First-principles data

Q: What does r²SCAN give for La2AgCu3 (Pmm2)?
A: The density is 7.336 g/cm³, the mean distance to the nearest neighbour is 2.711 Å, the lattice constant a is 3.847 Å, the lattice constant b is 4.384 Å, the lattice constant c is 7.735 Å and the mean distance from the Ag site to its 3 nearest neighbours is 2.624 Å.

Q: What does GGA-PBEsol give for CsSr2SbO (P4/mmm) (remark: without LO-TO splitting)?
A: The highest zone-center phonon frequency is 316 cm-1.

Task: estimate the r²SCAN result for PdPtSi2 (Pmn21) (in the CoPtSi2 lattice).
Answer: phonon-limited resistivity at 300 K 13.1 μΩ cm

Q: What does r²SCAN give for Na3Sr3AsSb2 (P-62m) (remark: without LO-TO splitting)?
A: The highest zone-center phonon frequency is 202 cm-1.

Task: estimate the WC result for Ga3P2As (P3m1) ((0001) plane strained biaxially by -0.75%).
Answer: volume 21.1 Å³/atom

Task: estimate the GGA-PBEsol result for Ta8MnMo (P-1) (P = 2.5 GPa).
Answer: lowest optical phonon at the zone centre (negative if imaginary) 110.0 cm⁻¹

Q: What does r²SCAN give for Ti2AlC (R-3m) ((11-20) plane strained biaxially by -1%)?
A: The density of states within about 0.2 eV of the Fermi level is 0.322 states/eV per atom, the mean Fermi velocity is 4.384 10⁵ m/s, the energy relative to the unstrained cell is 3.005 meV/atom and the mean in-plane stress, positive in tension is -3.482 GPa.

Q: What does GFN1-xTB (tight binding) give for InGa4As5 (I-4m2)?
A: The lowest optical phonon at the zone centre (negative if imaginary) is 28.95 cm⁻¹.

Q: What does r²SCAN give for chalcopyrite CdGeP2 ((110) plane strained biaxially by -1%) (remark: without LO-TO splitting)?
A: The highest zone-center phonon frequency is 390 cm-1.

Task: estimate the r²SCAN result for AgHg2AlSe4 (I-42m) (remark: doubtful: two programs disagree under PBEsol).
Answer: mean lattice thermal conductivity at 300 K 0.473 W/(m K), lattice thermal conductivity across the c axis at 300 K 0.506 W/(m K), lattice thermal conductivity along the c axis at 300 K 0.406 W/(m K) and mean lattice thermal conductivity at 300 K with a single isotope of each element 0.473 W/(m K)

Task: estimate the MACE-MPA-0 (machine-learned potential) result for Sn2Si (P-3m1).
Answer: volume 30.1 Å³/atom

Task: estimate the rSCAN result for BaPt3Ag2 (P6/mmm).
Answer: theoretical band gap 0.00 eV

Q: What does WC give for CdMg2SSe2 (Imm2)?
A: The theoretical band gap is 2.08 eV.

Task: estimate the r²SCAN result for AgSn2 (Fm-3m) ((111) plane strained biaxially by +1.6%) (remark: without LO-TO splitting).
Answer: highest zone-center phonon frequency 121 cm-1

Task: estimate the r²SCAN+D3(BJ)-ATM+SOC result for ZrVSn (I4/mmm).
Answer: density of states within about 0.4 eV of the Fermi level 0.646 states/eV per atom

Task: estimate the SG4 result for Mg2CdHgSSe3 (Amm2).
Answer: mean electron effective mass 0.12 m_e

Task: estimate the HSE result for AgAuSn8 (C222) (remark: doubtful: the cell and its end members may not have kept one structure).
Answer: energy of mixing from AuSn4 and AgSn4 in the Ccce structure 0.646 meV/atom

Task: estimate the SevenNet-0 (machine-learned potential) result for TiTaMo2Ge2 (P4mm).
Answer: volume 16.5 Å³/atom

Task: estimate the GAM result for CaZn2In (P4/mmm) (in the CaAu2In lattice).
Answer: density of states within about 0.2 eV of the Fermi level 0.517 states/eV per atom and mean Fermi velocity 8.036 10⁵ m/s

Task: estimate the PET-OMat-S (machine-learned potential) result for ScGa2Al2N5 (R3m) ((0001) plane strained biaxially by -0.5%).
Answer: volume 11.8 Å³/atom

Task: estimate the r²SCAN result for TaTiSb (P4/nmm).
Answer: density 10.35 g/cm³, mean distance to the nearest neighbour 2.766 Å, lattice constant a 3.865 Å, lattice constant c 7.532 Å and mean distance from the Ta site to its 5 nearest neighbours 2.825 Å

Task: estimate the r²SCAN result for Ir4Bi3SbP4 (P1).
Answer: mean distance from Bi to its 4 nearest neighbours 2.737 Å

Q: What does PET-OMat-S (machine-learned potential) give for V4FeW3 (Im-3m)?
A: The formation energy is -0.07 eV/atom.

Q: What does HSE give for LiGaTe2 (R-3m) (remark: without LO-TO splitting)?
A: The highest zone-center phonon frequency is 252 cm-1.
In experiments on LiGaTe2 (I-42d), the highest zone-centre phonon is 340 cm⁻¹ (Raman and infrared spectra).